compound, space group, case, functional, remark, result, experimental value
Ga12 Ti1, Im-3, -, DFT-PBEsol, without LO-TO splitting, highest phonon wavenumber at q = 0 (without LO–TO splitting) 230 cm⁻¹, -
ordered CuIn0.5Al0.5O2, P2/m, "+1% (100) biaxial strain, out-of-plane dimension fixed", r2SCAN+D4, doubtful, directionally averaged hole effective mass (harmonic mean) 1.212 mₑ, -
B3 BeS, -, -, DFT-HSE06, -, CBM effective mass 0.35 mₑ, -
Hf2 Te1, C2/m, biaxially strained by +1% in the (001) plane, DFT-PBEsol, -, average volume per atom 23.4 Å³/atom, -
Pd4 Rh1 Zn5, P4/mmm, uniaxial [001] strain of +2%, vdW-DF2, -, calculated band gap 0.00 eV, -
Cd1 F6 Ga1 In1, P312, -, vdW-DF-cx, -, calculated band gap 2.49 eV, -
C2 Cr3, Cmcm, uniaxial [010] strain of -1.2%, MACE-MPA-0 (machine-learned potential), -, average volume per atom 8.6 Å³/atom, unstrained C2 Cr3 (Pnma): volume = 8.98 Å³/atom (diffraction)
Ir1 La6 O12, R-3, -, DFT-PBEsol, -, refractive index at a wavelength of 589 nm 1.945; refractive index at a wavelength of 193 nm 2.395; imaginary part of the refractive index at 193 nm 1.012, -